Crystal  Symmetry  Case  Functional  Remark  Result  lab value
Ta3NbMo2C2N4  Amm2  -  DFT-r2SCAN  -  ΔHf -0.9 eV/atom  -
CaTh2O5  P21/c  -  DFT-r2SCAN  -  computed EP at the smallest direct gap 0.75 eV  -
KNa3Li4(O2)4  P-3m1  (10-12) surface, different surface termination  DFT-r2SCAN  may be polar  surface energy σ 0.8 J/m2  -
HfVF6  Fm-3m  -  DFT-HSE06  -  computed smallest direct gap 4.09 eV  -
HgBeTe2  I-42d  -  DFT-r2SCAN  -  ΔHf -0.3 eV/atom  -
Ca4CrV3O12  P-1  -  HSE06, on the structure from r²SCAN+U  -  optical permittivity ε_opt 6.03  -
hexagonal GdFeO3  P6_3cm  -  r²SCAN+U  without LO-TO splitting  highest optical phonon frequency at Γ 709 1/cm  GdFeO3 (Pnma): highest zone-centre phonon 640.5 cm⁻¹ (powder, 80 K, Raman)
KPb4LaSe6  I4_1/amd  -  r²SCAN+rVV10  -  shear modulus of elasticity 24 GPa; Young's modulus (Y) 62 GPa  -